As measured, unstrained Pt2Nb (Immm) has a volume of 15.60 Å³/atom (diffraction). Calculations on Pt₂Nb (Immm, no. 71) (-1.6% (001) biaxial strain) with rVV10 yield an atomic volume of 16 Å3/atom. With DFT (LDA), we obtain for Sn₂YMg (P4/mmm, no. 123) a lowest optical-branch frequency at the BZ center (negative for an imaginary mode) of 86.64 cm^-1. Calculations on ZrHfGeN (P6̄m2, no. 187) with BLYP yield a density of electronic states g(E) within roughly 0.2 eV on either side of the Fermi level of 0.406 states/eV per atom. Calculations on V₂Mg₃O₈ (Cmce, no. 64) ((100) biaxial strain, ε_∥ = +1.5%, ε_⊥ = 0) with DFT-PBEsol (remark: without LO-TO splitting) yield a highest phonon wavenumber at q = 0 (without LO–TO splitting) of 900 cm^-1. Calculations on Al₉Ti₂Y (P3̄m1, no. 164) with DFT-r2SCAN yield a density of 3.564 g cm⁻³, a mean nearest-neighbour (NN) spacing of 2.791 Å, a length of lattice vector a of 5.747 Å, a lattice parameter c of 6.964 Å, an average distance between Y and its 12 nearest neighbours of 2.903 Å and an average distance between Ti and its 12 nearest neighbours of 2.845 Å. Calculations on Mg₂SbAs₃ (C2, no. 5) with HSE12s yield a hole effective mass (harmonic mean over directions) of 0.340 m0, a Voigt–Reuss–Hill shear modulus of 19.58 GPa, an E_Hill of 50.26 GPa, a maximum zone-centre phonon frequency ω_max of the modelled cell of 283.4 cm^-1, an E_mix (ref. MgAs₂ and MgSb₂, both I4122) of 7.241 meV atom⁻¹ and a Poisson's ratio (Voigt–Reuss–Hill average) of 0.283. With HISS+SOC, we obtain for In4SnSb (P4/mmm) a computed band gap of 0.0 eV. Calculations on In₂AgLiSe₃S (P1, no. 1) with DFT-r2SCAN yield a formation energy of -0.8 eV atom⁻¹. With DFT-PBEsol, we obtain for Mg2Hg2SeTe3 (P-4m2) (remark: without LO-TO splitting) a highest phonon wavenumber at q = 0 (without LO–TO splitting) of 280 cm^-1. With DFT-HSE06, we obtain for Sn₂TiHfC₄ (P3m1, no. 156) a computed direct band gap of 2.074 eV. Calculations on MnP-type NiSi (Pnma) (+4.5% biaxial strain in the (001) plane) with BEEF-vdW yield a density of electronic states g(E) within roughly 0.2 eV on either side of the Fermi level of 0.265 states/eV per atom, a ΔE vs. the undeformed cell of 35.93 meV atom⁻¹ and a direction-averaged in-plane stress σ_ip (positive for tension) of 9.764 GPa. Calculations on GdKTe₂ (R3̄m, no. 166) (-0.8% [0001] uniaxial strain) with DFT-PBEsol yield a strain averaged over the two transverse directions of 0.215 %. Calculations on Au₂MgO₄ (I4₁/a, no. 88) with HISS+SOC yield an electron effective mass m* of 5.50 m0. With DD-r2SCANH+SOC, we obtain for Al₂GaIn₂N₅ (I4̄m2, no. 119) a computed direct band gap of 2.566 eV. With PET-OMat-S (machine-learned potential), we obtain for ErPdSb (F-43m) a lowest optical-branch frequency at the BZ center (negative for an imaginary mode) of 136.2 cm^-1. With PET-OMAD-S (machine-learned potential), we obtain for WNb2Mo3 (P4/mmm) an atomic volume of 16 Å3/atom. Calculations on Au₂MgSiSe₄ (Pmn2₁, no. 31) with DFT-PBEsol (remark: doubtful) yield a mean clamped-ion dielectric constant of 9.010 and an orientationally averaged refractive index in the long-wavelength limit of 3.002. With DFT-PBEsol, we obtain for Hf2NiAu (P4mm) (on the lattice of Ti2NiAu) an electron-phonon resistivity at 300 K of 13 micro-ohm cm. Calculations on NaRhSe2 (P-3m1) with PET-OMat-S (machine-learned potential) yield a lowest optical-branch frequency at the BZ center (negative for an imaginary mode) of 110.6 cm^-1. Calculations on Ti₂ZrLuP₂ (I4mm, no. 107) (+1.5% (001) biaxial strain) with MACE-MPA-0 (machine-learned potential) yield a lowest optical-branch frequency at the BZ center (negative for an imaginary mode) of 110.7 cm^-1. With PBEsol+SOC, we obtain for FeAuF6 (R-3) a maximum local spin moment of 3.718 μ_B and a maximum absolute site-resolved orbital moment m_orb of 0.343 μ_B. With MACE-MPA-0 (machine-learned potential), we obtain for MgYZn4 (P6/mmm) an elastic stiffness constant C44 of 28.19 GPa, a Poisson's ratio (Voigt–Reuss–Hill average) of 0.250, a polycrystalline P-wave velocity of 4.394 km/s, a transverse sound velocity v_t of the polycrystalline aggregate of 2.536 km/s and an elastic Debye temperature θ_D of 315.5 K. Calculations on CrVMoTiC₂ (P4mm, no. 99) with DFT-PBEsol yield a formation energy of -0.4 eV atom⁻¹. Calculations on CrCuSe4 (P2/m) with DFT (LDA) yield a total magnetic moment per atom of 0.0 μB/atom.